Computed values

## trigonal MoSSe [#164]
DFT-LDA results
elastic stiffness c33: 71.07 GPa
elastic stiffness c44: 24.88 GPa
Poisson's ratio (Voigt–Reuss–Hill average): 0.207

## HfVO4 [P21/c]
DFT (PBE) results
atomic volume: 11.4 Å3/atom

## orthorhombic tungsten trioxide [#63], +3.6% uniaxial strain along [001]
DFT (PBE) results
atomic volume: 14.6 Å3/atom
lab value: unstrained WO3 (P21/c): volume 13.24 Å³/atom (diffraction)

## 3R-gallium selenide
PET-OMAD-S+D3(BJ) (machine-learned potential) results
Voigt–Reuss–Hill shear modulus: 23.09 GPa
Young's modulus (Voigt–Reuss–Hill average): 57.82 GPa
elastic stiffness c11: 97.79 GPa
elastic stiffness c12: 29.78 GPa
elastic stiffness c13: 14.84 GPa
elastic stiffness c33: 54.29 GPa

## defect chalcopyrite mercury thiogallate, -1% uniaxial strain along [001]
DFT (PBEsol) results
εs: 11.6

## tetragonal SnCuO₂ [#99]
optB88-vdW results
K0: 37 GPa

## hcp Ag [P63/mmc], started as hcp
DFT (PBE) results
remark: doubtful: it includes the strain energy of another functional's geometry
E − E(P63/mmc): 0.79 meV/atom

## rhombohedral ScGaO₃ [#155], -1.2% biaxial strain in the (0001) plane
DFT (PBE) results
remark: without LO-TO splitting
highest-frequency Γ mode without LO–TO splitting: 643 1/cm

## hexagonal Gd₂Au₂GaP [#187]
r2SCAN meta-GGA results
atomic volume: 21.3 Å3/atom

## orthorhombic Nb₂CN [#38]
r2SCAN meta-GGA results
remark: doubtful: it includes the strain energy of another functional's geometry
formation energy: -0.94 eV/atom

## trigonal VSn₃S₇Se [#156], -1% biaxial strain in the (0001) plane
rev-vdW-DF2 results
total magnetic moment per atom: 0.09 μ_B/atom

## orthorhombic HYO₂ [#31]
mBJ results
calculated E_gap: 6.51 eV

## fcc ruthenium
DFT (PBE) results
K0: 307 GPa
lab value: Ru (hexagonal, P63/mmc): bulk modulus 321 GPa

## orthorhombic Mg₃Zn₄S₃Se₄ [#44], -4.5% biaxial strain in the (001) plane, other dimensions held
DFT (PBEsol) results
CBM effective mass: 0.17 m_e

## trigonal ordered Sn₀.₂₅Si₀.₇₅ [#156]
DFT (PBEsol) results
lowest optical phonon frequency at Γ (imaginary shown as negative): 63.06 1/cm

## trigonal Co₃Ti₂Si₄ [#164], on the lattice of Co3V2Si4
DFT (PBEsol) results
mean nearest-neighbor separation: 2.286 angstrom
mean bond length between the Ti site and its 10 nearest neighbours: 2.624 angstrom

## trigonal ordered Cd₀.₅Zn₀.₅Se [#156], on the lattice of CdZnS2
PBE0 results
calculated lowest direct bandgap: 2.816 eV
lab value: unstrained Cd0.5Zn0.5Se (alloy, F-43m): band gap 2.1 eV (experimental value quoted from Adachi's 2009 compilation)

## orthorhombic antimony selenobromide [#62]
PBE+D3(BJ) results
atomic volume: 28.1 Å3/atom

## rhombohedral Gd₂SeP [#166], +0.5% biaxial strain in the (0001) plane
DFT (PBE) results
remark: doubtful
D(E) averaged from about 0.2 eV below to about 0.2 eV above EF: 0.539 states/eV per atom

## hexagonal iron arsenide [#194]
PET-OMat-S (machine-learned potential) results
remark: not the ground state
atomic volume: 14.2 Å3/atom
lab value: FeAs (Pnma): volume 13.81 Å³/atom (diffraction)

## tetragonal PbRu₂SnO₆ [#123]
DFT (PBE) results
remark: doubtful
D(E) averaged from about 0.2 eV below to about 0.2 eV above EF: 0.467 states/eV per atom
highest spin moment of any atom: 0.950 Bohr magnetons

## Al5GaP6 [P31m]
DFT (PBE) results
εs: 10.9

## rhombohedral YSc₂Al₂N₅ [#160], +1.5% biaxial strain in the (10-10) plane, other dimensions held
DFT (PBE) results
mean nearest-neighbor separation: 2.207 angstrom
minimum first-shell coordination distance d_min of Sc: 2.253 angstrom
maximum first-shell bond length around scandium: 2.270 angstrom

## cubic perovskite AlBiO3 [Pm-3m], at 2.5 GPa
AM05 results
calculated lowest direct bandgap: 1.933 eV

## hexagonal WMo₂N₃ [#194]
DFT (PBE) results
atomic volume: 10.2 Å3/atom

## delafossite CuAlO2 [R-3m], +1.6% biaxial strain in the (0001) plane, other dimensions held
DFT (PBEsol) results
remark: without LO-TO splitting
highest-frequency Γ mode without LO–TO splitting: 734 1/cm
lab value: unstrained CuAlO2 (delafossite, R-3m): highest zone-centre phonon 767 cm⁻¹ (powder, Raman spectroscopy)

## 6H-SiC [P63mc], started as P63mc
DFT-LDA results
Voigt–Reuss–Hill shear modulus: 191.5 GPa
Young's modulus (Voigt–Reuss–Hill average): 448.8 GPa
elastic stiffness c11: 507.9 GPa
elastic stiffness c12: 118.1 GPa
elastic stiffness c13: 59.47 GPa
lab value: shear modulus 194 GPa (6H, ceramic, representative of fully dense polycrystal), Young's modulus 401 GPa (6H, ceramic, sintered with 0.6 wt% B and 2 wt% C, 1.9% porosity, 96% 6H, flexure with strain gages), C11 501 GPa (6-layer polytype, single crystal, 300 K), C12 111 GPa (6-layer polytype, single crystal, 300 K), C13 50 GPa (6H, single crystal)

## B8 aluminum arsenide
DFT-LDA results
remark: doubtful: it includes the strain energy of another functional's geometry
energy difference ΔE with respect to the zincblende phase: 183.1 meV/atom

## tetragonal Pb₂GeSiO₈ [#115]
DFT (PBEsol) results
atomic volume: 25.4 Å3/atom

## theta-alumina, -1.5% biaxial strain in the (001) plane
SevenNet-l3i5 (machine-learned potential) results
atomic volume: 9.4 Å3/atom
lab value: unstrained Al2O3 (C2/m): volume 9.37 Å³/atom (diffraction)

## Li5Cl4Br [I4/mmm]
HSE03 results
calculated E_gap: 6.92 eV

## orthorhombic selenium [#55]
PBE+D3(BJ) results
atomic volume: 22.1 Å3/atom
lab value: Se (P21/c): volume 28.47 Å³/atom (173 K, diffraction)